How well do first-principles methods describe Cs (Im-3m)?

Volume
- calculated, r2SCAN, at 300 K with vibrations: 131 Å³/atom
- calculated, MACE-MPA-0 (machine-learned potential): 138.7 Å³/atom
- calculated, revTPSS: 120.1 Å³/atom
- calculated, DFT (PBE): 116.7 Å³/atom
- calculated, HSEsol: 115 Å³/atom
- calculated, hybrid DFT (HSE06): 121.1 Å³/atom
- calculated, DFT (LDA): 95.56 Å³/atom
- calculated, vdW-DF: 85.63 Å³/atom
- calculated, revPBE: 129.2 Å³/atom
- calculated, vdW-DF3-opt2: 104.5 Å³/atom
- calculated, PBE0: 122.1 Å³/atom
- calculated, r2SCAN+D3(BJ)+SOC: 119.7 Å³/atom
- calculated, DFT (r2SCAN): 123.1 Å³/atom
- calculated, DFT (PBEsol): 108.4 Å³/atom
- lab: 111.66 Å³/atom (78 K, diffraction)
- lab: 110.45 Å³/atom (5 K, diffraction)

Longitudinal speed of sound
- calculated, PET-MAD-S 1.6 (machine-learned potential): 1.338 km/s
- calculated, DFT (r2SCAN): 1.24 km/s
- lab: 1090 m/s, or 1.09 km/s (bcc, 293 K)

Band gap
- calculated, MS2: 0.00 eV
- calculated, optB88-vdW: 0.00 eV
- calculated, r2SCAN+rVV10: 0.00 eV
- calculated, r2SCAN+SOC: 0.00 eV
- calculated, DFT (r2SCAN): 0.00 eV
- calculated, DFT (LDA): 0.00 eV
- calculated, r2SCAN+D3(BJ)+SOC: 0.00 eV
- calculated, DFT (PBEsol): 0.00 eV
- calculated, PBE+D3(BJ): 0.00 eV
- calculated, vdW-DF: 0.00 eV
- calculated, DFT (PBE): 0.00 eV
- calculated, PBE+SOC: 0.00 eV
- calculated, revPBE: 0.00 eV
- calculated, vdW-DF2: 0.00 eV
- lab: 0 eV (bcc, a metal, no gap)